Simulation summary

r2SCAN predicts that Ba$_2$MgInAu$_4$Zn$_4$ [C2/m, monoclinic] has a density of states within about 0.4 eV of the Fermi level of 0.408 states/eV per atom. WC gives InAl$_2$N$_3$ [P3m1, trigonal] (+2% uniaxial strain along [0001]) a computed smallest direct gap of 0.907 eV. PET-OMat-S (machine-learned potential) gives Ir$_3$In$_2$Al [P4/mmm, tetragonal] (+2.4% biaxial strain in the (001) plane) a lowest optical phonon at the zone centre (negative if imaginary) of 56.95 cm⁻¹. PBE0@PBE predicts that β-NaS has a computed smallest direct gap of 3.084 eV. HSE06 gives Rh$_2$Ge [P$\bar{6}$2m, hexagonal] (on the lattice of Pd2Ge) a density of states within about 0.2 eV of the Fermi level of 0.773 states/eV per atom. MN12-SX gives Sc$_2$SiGeO$_7$ [Cm, monoclinic] (-2.25% biaxial strain in the (001) plane, other dimensions held) a computed band gap of 6.92 eV. PBEsol predicts that Ba3Sr4O7 [Immm] has a formation energy of -2.69 eV/atom. r2SCAN gives ordered Cd$_{0.5}$Hg$_{0.5}$S [I$\bar{4}$2d, tetragonal] a computed band gap of 0.63 eV. HSE06+BSE gives CdClI [P3m1, trigonal] a refractive index at 589 nm with excitons of 2.327. PBEsol predicts that SnSi2 [Imm2] has a volume of 24.4 Å³/atom. HSE06 predicts that TiPt$_6$Pd [P4/mmm, tetragonal] (-2% biaxial strain in the (001) plane) has a lowest optical phonon at the zone centre (negative if imaginary) of 84.37 cm⁻¹. vdW-DF-cx predicts that MoGe [P2$_1$3, cubic] has a computed band gap of 0.00 eV. SevenNet-l3i5 (machine-learned potential) predicts that AgNi7 [P4/mmm] has a volume of 11.8 Å³/atom. MACE-MPA-0 (machine-learned potential) gives B19 TiPd [Pmma, orthorhombic] a volume of 15.6 Å³/atom. Experimentally, TiPd (Pm-3m) has a volume of 16.08 Å³/atom (diffraction). r²SCANh gives Sr$_3$AlPO$_3$ [P6$_3$/mmc, hexagonal] a computed band gap of 1.77 eV. BEEF-vdW predicts that TiSiC$_2$ [P$\bar{4}$m2, tetragonal] has a lowest optical phonon at the zone centre (negative if imaginary) of 263.7 cm⁻¹. AM05 gives InNi$_2$Sn [P4/mmm, tetragonal] (on the lattice of PdNi2Sn) a density of states within about 0.2 eV of the Fermi level of 0.460 states/eV per atom, a mean Fermi velocity of 5.806 10⁵ m/s and a largest spin moment on one atom of 0.000 μB. r2SCAN gives ordered MgAl$_{0.5}$Ga$_{1.5}$O$_4$ [R$\bar{3}$m, rhombohedral] a lattice constant a of 5.870 Å, a lattice constant c of 14.26 Å, a density of 4.833 g/cm³, a mean distance to the nearest neighbour of 1.948 Å, a shortest distance from Al to its first shell of neighbours of 1.934 Å and a longest distance from Al to its first shell of neighbours of 1.934 Å. HLE17 gives Sn$_4$P$_5$N$_3$ [R3, rhombohedral] a density of states within about 0.4 eV of the Fermi level of 0.225 states/eV per atom. PET-MAD-S 1.6 (machine-learned potential) predicts that ZrAl7 [Fm-3m] has a lowest optical phonon at the zone centre (negative if imaginary) of 112.8 cm⁻¹. optB88-vdW gives IrSi$_2$ [P$\bar{6}$2m, hexagonal] (on the lattice of IrGa2) a density of states within about 0.2 eV of the Fermi level of 0.601 states/eV per atom. HSE06 predicts that Ta3Pd2 [I4/mmm] (+2% biaxial strain in the (001) plane) (remark: doubtful) has an energy relative to the unstrained cell of 12.29 meV/atom. HSE06 gives ZnIn$_2$S$_2$Se$_2$ [P1, triclinic] (at 2 GPa) a volume of 24.8 Å³/atom. r2SCAN predicts that ZnAlBO$_4$ [I$\bar{4}$, tetragonal] (at 8 GPa) has a static dielectric constant of 6.5.